* Mg3ZnO4 (P4/mmm): r²SCAN band gap's slope at 300 K -0.62 meV/K, band gap's zero point shift -500 meV, band gap's shift at 300 K -582 meV, band gap's change from 0 to 300 K -82 meV, mean electronic permittivity 3.40
* wurtzite-derived Mg₂PN₃: r²SCAN band gap's slope at 300 K -0.69 meV/K, band gap's zero point shift -499 meV, band gap's shift at 300 K -605 meV, band gap's change from 0 to 300 K -106 meV, mean electronic permittivity 4.00
* wurtzite CdSe (P63mc): r²SCAN band gap's slope at 300 K (by vibrations at a fixed lattice) -0.36 meV/K, band gap's zero point shift (by vibrations at a fixed lattice) -50 meV, band gap's shift at 300 K (by vibrations at a fixed lattice) -138 meV
* orthorhombic Mg₃HgS₄ (No. 31): r²SCAN band gap's slope at 300 K (by thermal expansion) -0.06 meV/K, band gap's zero point shift (by thermal expansion) -17 meV, band gap's shift at 300 K (by thermal expansion) -5 meV
* monoclinic FeAsTe (No. 14): r²SCAN band gap's slope at 300 K (by thermal expansion) -0.04 meV/K, band gap's zero point shift (by thermal expansion) -7 meV, band gap's shift at 300 K (by thermal expansion) -15 meV
* rhombohedral Al₆Ge₅ (No. 167): r²SCAN band gap's slope at 300 K (by thermal expansion) -0.07 meV/K, band gap's zero point shift (by thermal expansion) -9 meV, band gap's shift at 300 K (by thermal expansion) -23 meV
* orthorhombic In₄AsP₃ (No. 38): r²SCAN band gap's slope at 300 K (by thermal expansion) -0.07 meV/K, band gap's zero point shift (by thermal expansion) -21 meV, band gap's shift at 300 K (by thermal expansion) -29 meV
* Ca2Ga2SiO6(OH)2 (I-42m): r²SCAN band gap's slope at 300 K (by thermal expansion) -0.04 meV/K, band gap's zero point shift (by thermal expansion) -21 meV, band gap's shift at 300 K (by thermal expansion) -25 meV
* Zn4Te3Se (P-43m): r²SCAN band gap's slope at 300 K (by thermal expansion) -0.08 meV/K, band gap's zero point shift (by thermal expansion) -13 meV, band gap's shift at 300 K (by thermal expansion) -28 meV
* orthorhombic MgZn₃O₄ (No. 31): r²SCAN band gap's slope at 300 K (by thermal expansion) -0.03 meV/K, band gap's zero point shift (by thermal expansion) -18 meV, band gap's shift at 300 K (by thermal expansion) -19 meV
* orthorhombic indium orthovanadate: r²SCAN band gap's slope at 300 K -0.68 meV/K, band gap's zero point shift -478 meV, band gap's shift at 300 K -594 meV, band gap's change from 0 to 300 K -116 meV, mean electronic permittivity 3.90
* orthorhombic BaYCuS₃ (No. 63): r²SCAN band gap's slope at 300 K (by vibrations at a fixed lattice) -0.31 meV/K, band gap's zero point shift (by vibrations at a fixed lattice) -117 meV, band gap's shift at 300 K (by vibrations at a fixed lattice) -174 meV
* tetragonal Al₂BiSb (No. 122): r²SCAN band gap's slope at 300 K (by vibrations at a fixed lattice) -0.32 meV/K, band gap's zero point shift (by vibrations at a fixed lattice) -36 meV, band gap's shift at 300 K (by vibrations at a fixed lattice) -111 meV
* tetragonal MgHgSi₂P₄ (No. 82): r²SCAN band gap's slope at 300 K (by vibrations at a fixed lattice) -0.41 meV/K, band gap's zero point shift (by vibrations at a fixed lattice) -89 meV, band gap's shift at 300 K (by vibrations at a fixed lattice) -169 meV
* Mg6TiO8 (Fm-3m): r²SCAN band gap's slope at 300 K -0.56 meV/K, band gap's zero point shift -848 meV, band gap's shift at 300 K -908 meV, band gap's change from 0 to 300 K -60 meV, mean electronic permittivity 3.30
* HfAuIn (F-43m): r²SCAN band gap's slope at 300 K (by vibrations at a fixed lattice) -0.19 meV/K, band gap's zero point shift (by vibrations at a fixed lattice) -19 meV, band gap's shift at 300 K (by vibrations at a fixed lattice) -63 meV
* orthorhombic Y₃GaO₆ (No. 36): r²SCAN band gap's slope at 300 K (by thermal expansion) -0.12 meV/K, band gap's zero point shift (by thermal expansion) -25 meV, band gap's shift at 300 K (by thermal expansion) -46 meV
* monoclinic ZrMo₂O₈ (zirconium(IV) molybdate) (No. 12): r²SCAN band gap's slope at 300 K (by vibrations at a fixed lattice) -0.68 meV/K, band gap's zero point shift (by vibrations at a fixed lattice) -518 meV, band gap's shift at 300 K (by vibrations at a fixed lattice) -637 meV
* 3R-copper(I) aluminate: r²SCAN band gap's slope at 300 K -0.36 meV/K, band gap's zero point shift -312 meV, band gap's shift at 300 K -375 meV, band gap's change from 0 to 300 K -63 meV, mean electronic permittivity 5.30; vs measured: electronic permittivity 3.6 (single crystal, along c, refractive index from interference fringes)
* monoclinic Al₂Te₂IBr (No. 8): r²SCAN band gap's slope at 300 K (by vibrations at a fixed lattice) -0.56 meV/K, band gap's zero point shift (by vibrations at a fixed lattice) -100 meV, band gap's shift at 300 K (by vibrations at a fixed lattice) -230 meV
* rhombohedral Y₃InO₆ (No. 148): r²SCAN band gap's slope at 300 K (by thermal expansion) -0.12 meV/K, band gap's zero point shift (by thermal expansion) -37 meV, band gap's shift at 300 K (by thermal expansion) -55 meV
* 2H-copper scandium oxide (No. 194): r²SCAN band gap's slope at 300 K (by thermal expansion) 0.00 meV/K, band gap's zero point shift (by thermal expansion) -1 meV, band gap's shift at 300 K (by thermal expansion) 0.00 meV
* GaSb (gallium(III) antimonide): r²SCAN band gap's slope at 300 K (by thermal expansion) -0.14 meV/K, band gap's zero point shift (by thermal expansion) -27 meV, band gap's shift at 300 K (by thermal expansion) -51 meV
* orthorhombic Ag₂CdGeS₄ (No. 31): r²SCAN band gap's slope at 300 K -0.22 meV/K, band gap's zero point shift -93 meV, band gap's shift at 300 K -121 meV, band gap's change from 0 to 300 K -28 meV, mean electronic permittivity 6.30